1. CdAg2GeTe2Se2 (space group C2, #5), -1.5% biaxial strain in the (100) plane: LDA (remark: doubtful: the gap is so narrow that the bands may be crossed or inverted) calculated band gap 0.0 eV
2. CdInF3 (space group Pm-3m, #221): DD-r²SCANH calculated band gap 5.2 eV
3. RuZr2N3 (space group P-3m1, #164): HSE06 calculated band gap 0.0 eV
4. MoHf3N4 (space group Pmm2, #25): rev-vdW-DF2 calculated band gap 0.0 eV
5. HfZrCN (space group I-4m2, #119): HISS calculated band gap 0.0 eV
6. InGa3As4 (space group Amm2): DD-RSH-CAM+SOC calculated band gap 0.7 eV; vs experiment: In0.25Ga0.75As (alloy, F-43m): band gap = 1.18 eV (film, strained on GaAs, optical measurement)
7. GaAl2N3 (space group Imm2), +2% biaxial strain in the (001) plane: DD-r²SCANH calculated band gap 5.1 eV; vs experiment: GaAl2N3 (alloy, P63mc): band gap = 4.87 eV (film, optical transmittance and reflectance)
8. CuRu2Nb3 (space group P4/mmm, #123): HSE06 calculated band gap 0.0 eV
9. Cu2GeS3 (space group Imm2, #44), -1.2% uniaxial strain along [001]: LDA calculated band gap 0.0 eV; vs experiment: unstrained Cu2GeS3 (Cc): band gap = 1.65 eV (powder, 295 K, quantum-efficiency edge)
10. YRbS2 (space group P6_3/mmc, #194), +0.75% biaxial strain in the (10-10) plane: PBEsol calculated band gap 2.2 eV; vs experiment: YRbS2 (R-3m): band gap = 4.04 eV (doped, band edge in photoluminescence excitation)
11. Mo5S6Se4 (space group Cm, #8): HSE06+D3(BJ) calculated band gap 1.4 eV
12. Ru2TaSb (space group P4/mmm, #123), on the lattice of HfRu2Sb: PBEsol calculated band gap 0.0 eV
13. alpha-RbN3: HSE06 calculated band gap 5.5 eV
14. CdSe (space group R3m, #160): HSE06 calculated band gap 1.5 eV; vs experiment: CdSe (phase not stated): band gap = 1.7 eV (bulk macrocrystals)
15. Au2NbZr5 (space group P-4m2, #115): r²SCAN calculated band gap 0.0 eV
16. ZnCdRb2F6 (space group Fm-3m, #225): r²SCAN calculated band gap 4.2 eV
17. MgLa2SiO6 (space group I4/m), +1.2% biaxial strain in the (001) plane: DD-r²SCANH+SOC calculated band gap 6.0 eV
18. Cd4HgSSe4 (space group Imm2, #44): AM05 calculated band gap 0.3 eV
19. NiCu5Pt2 (space group I4/mmm, #139): LDA calculated band gap 0.0 eV
20. PtSnO4 (space group I4_1md, #109): TASK calculated band gap 1.4 eV
21. InCuTe2 (space group Cm, #8): HSEsol calculated band gap 0.0 eV; vs experiment: InCuTe2 (I-42d): band gap = 0.95 eV
22. Ga3InN4 (space group P-4m2, #115), +1.5% uniaxial strain along [100]: SCAN0 calculated band gap 2.9 eV; vs experiment: In0.25Ga0.75N (alloy, wurtzite, P63mc): band gap = 2.71 eV (film, spectroscopic ellipsometry)
23. CoCa3C4 (space group C2/m, #12): HSEsol calculated band gap 0.0 eV
24. AgAuPdLa (space group R3m, #160): HSE03 calculated band gap 0.0 eV
25. PtSn2Ti2S10 (space group P-3m1, #164), on the lattice of Zr2Sn2PtS10: rVV10 calculated band gap 0.2 eV
26. IrTi (space group Cmmm, #65): TPSS calculated band gap 0.0 eV; vs experiment: IrTi (phase not stated): band gap = 0 eV (a metal, no gap)
27. Li2TiN2 (space group P-3m1), +2.4% uniaxial strain along [1-100]: DD-RSH-CAM calculated band gap 2.2 eV
28. Sc2Te (space group P63/mmc): LDA calculated band gap 0.0 eV
29. weberite-type La3TaO7 (space group Cmcm), +1% uniaxial strain along [100], other dimensions held: RS-DDH calculated band gap 5.6 eV; vs experiment: unstrained La3TaO7 (orthorhombic weberite, Cmcm): band gap = 4.6 eV
30. Cu2ZnSiS2Se2 (space group Fmm2), -2% biaxial strain in the (001) plane: DD-r²SCANH calculated band gap 2.3 eV
31. PbZnAg2Te4 (space group I-42m, #121), at 1 GPa: PBEsol calculated band gap 0.0 eV
32. Ba2Zn4Bi3P (space group C222), +3% biaxial strain in the (001) plane, other dimensions held: SOGGA calculated band gap 0.0 eV